First-principles data

Q: What does r2SCAN give for Sr2TeCl2 in P-3m1?
A: The lowest optical phonon at the zone centre (negative if imaginary) is 81.20 cm⁻¹, the mean lattice thermal conductivity at 300 K is 2.529 W/(m K), the lattice thermal conductivity across the c axis at 300 K is 2.479 W/(m K), the lattice thermal conductivity along the c axis at 300 K is 2.631 W/(m K) and the mean lattice thermal conductivity at 300 K with a single isotope of each element is 2.548 W/(m K).

Q: What does HSE12+SOC give for BaCaSe2 in P63/mmc?
A: The lowest optical phonon at the zone centre (negative if imaginary) is 52.24 cm⁻¹.

Q: What does r2SCAN+rVV10 give for molybdenum(VI) oxide in P-42_1m?
A: The calculated band gap is 1.48 eV.
As measured, MoO3 (orthorhombic, Pnma) has a band gap of 3.03 eV (powder, UV-vis diffuse reflectance).

Q: What does evGW0@r2SCAN give for Ga3BP4 in R3m?
A: The calculated smallest direct gap is 1.687 eV.